{"formula": "rutile CoO2", "xc": "r2SCAN", "formation energy per atom [eV per atom]": -1.1}
{"formula": "trigonal MnIrGa", "sg": "P3m1, #156", "xc": "PBE", "net spin moment [μB/atom]": 0.0}
{"formula": "double perovskite La2CoIrO6", "xc": "r2SCAN+U", "ρ [g/cm^3]": 8.25, "formation energy with respect to competing phases [meV atom⁻¹]": -10}
{"formula": "tetragonal Cs5CuO2Se", "sg": "P4/mmm, #123", "xc": "r2SCAN+rVV10", "average volume per atom [Å3/atom]": 35}
{"formula": "tetragonal BaMnO4", "sg": "I4_1/a, #88", "xc": "r2SCAN+U", "formation energy per atom [eV per atom]": -2.0, "observed": "BaMnO4 (Pnma): formation enthalpy = -282 kcal/mol"}
{"formula": "cubic TiH", "sg": "Fm-3m, #225", "xc": "r2SCAN", "largest atom-resolved magnetic moment [Bohr magnetons]": 0.75, "μ_0M_s [T]": 0.00, "unsigned degree of spin polarisation at E_F [%]": 0.0, "energy change from FM to the most stable non-FM ordering [meV per magnetic atom]": -1.7}
{"formula": "triclinic Mn2Fe3Ti3O12", "sg": "P1, #1", "xc": "r2SCAN+U", "formation energy per atom [eV per atom]": -2.5}
{"formula": "MgTe2O5", "sg": "P42/nbc", "xc": "HSEsol", "formation energy per atom [eV per atom]": -1.5}
{"formula": "rhombohedral ScAlCO", "sg": "R-3m, #166", "xc": "HSE06", "calculated E_g^dir [eV]": 2.44}
{"formula": "cubic Fe2TcGa", "sg": "Fm-3m, #225", "xc": "r2SCAN", "average volume per atom [Å3/atom]": 13}
{"formula": "orthorhombic SnO", "sg": "Pmn2_1, #31", "xc": "r2SCAN+rVV10", "ρ [g/cm^3]": 5.88, "formation energy with respect to competing phases [meV atom⁻¹]": 130, "atomization energy per atom [eV per atom]": 4.49, "observed": "SnO (P4/nmm): density = 6.45 g/cm³ (given as specific gravity), cohesive energy = 837.1 kJ/mol, or 4.338 eV per atom (standard enthalpy of atomisation at 298 K)"}
{"formula": "monoclinic V2MoO8", "sg": "C2/m, #12", "xc": "r2SCAN", "net spin moment [μB/atom]": 0.0}
{"formula": "trigonal Eu2C6S", "sg": "P-3m1, #164", "xc": "r2SCAN", "largest atom-resolved magnetic moment [Bohr magnetons]": 6.77, "μ_0M_s [T]": 1.30, "unsigned degree of spin polarisation at E_F [%]": 35, "energy change from FM to the most stable non-FM ordering [meV per magnetic atom]": 6}
{"formula": "hexagonal P", "sg": "P6_3/mmc, #194", "xc": "optB86b-vdW", "net spin moment [μB/atom]": 0.0}
{"formula": "tetragonal Na2MnScO3F", "sg": "P4/nmm, #129", "xc": "r2SCAN+U", "m_net per magnetic atom (spins free to rotate) [Bohr magnetons]": 0.00}
{"formula": "tetragonal LuFe2Si2", "sg": "I4/mmm, #139", "xc": "r2SCAN", "ρ [g/cm^3]": 7.61, "atomization energy per atom [eV per atom]": 5.16, "DOS at E_F [per eV per atom]": 0.30}
{"formula": "Y4MgS7", "sg": "Cm", "xc": "r2SCAN", "average volume per atom [Å3/atom]": 22}
{"formula": "cubic K3TaTe4", "sg": "I-43m, #217", "xc": "r2SCAN", "net spin moment [μB/atom]": 0.0}
{"formula": "NaAgBr2", "sg": "R-3m", "xc": "r2SCAN", "rigidity modulus [GPa]": 11, "modulus of elasticity [GPa]": 30}
{"formula": "orthorhombic K2InBi", "sg": "Ibca, #73", "xc": "r2SCAN", "formation energy per atom [eV per atom]": -0.4}
{"formula": "LiCa2CuN2", "sg": "Pmmm", "xc": "r2SCAN", "ρ [g/cm^3]": 3.23, "formation energy with respect to competing phases [meV atom⁻¹]": 43, "atomization energy per atom [eV per atom]": 3.92}
{"formula": "tetragonal KBS2O8", "sg": "P-4, #81", "xc": "HSE06", "calculated E_g^dir [eV]": 7.75}
{"formula": "Ba2MgSi2O7", "sg": "C2/c", "xc": "HSE06", "net spin moment [μB/atom]": 0.0}
{"formula": "ThFe2Si2C", "sg": "P4/mmm", "xc": "r2SCAN", "average volume per atom [Å3/atom]": 14}
{"formula": "tetragonal ZrNCl", "sg": "P4/nmm, #129", "xc": "HSE06", "calculated E_g^dir [eV]": 3.50, "observed": "ZrNCl (R-3m): smallest direct gap = 3.4 eV (at an unstated temperature, by optical absorption)"}
{"formula": "GdTa3O9", "sg": "P321", "xc": "PBE", "net spin moment [μB/atom]": 0.5}
{"formula": "Mo2CoB2", "sg": "P4/mbm", "xc": "r2SCAN", "ρ [g/cm^3]": 8.78, "formation energy with respect to competing phases [meV atom⁻¹]": 78, "atomization energy per atom [eV per atom]": 6.06, "DOS at E_F [per eV per atom]": 0.55}
{"formula": "LiBa2O2Br", "sg": "I4/mmm", "xc": "r2SCAN+rVV10", "net spin moment [μB/atom]": 0.0}
{"formula": "monoclinic Li5Fe3Ga2O10", "sg": "Pm, #6", "xc": "r2SCAN+U", "formation energy with respect to competing phases [meV atom⁻¹]": 26}
{"formula": "Cs4Pd2Sn9", "sg": "P4", "xc": "PBE", "ρ [g/cm^3]": 4.88, "formation energy with respect to competing phases [meV atom⁻¹]": 88, "atomization energy per atom [eV per atom]": 2.84}
{"formula": "monoclinic GaSe", "sg": "C2/m, #12", "xc": "HSE06+D3", "formation energy per atom [eV per atom]": -0.6, "observed": "GaSe (phase not stated): formation enthalpy = -158.99 kJ/mol (298 K)"}
{"formula": "monoclinic RhGeSe", "sg": "P2_1/c, #14", "xc": "r2SCAN", "average volume per atom [Å3/atom]": 18}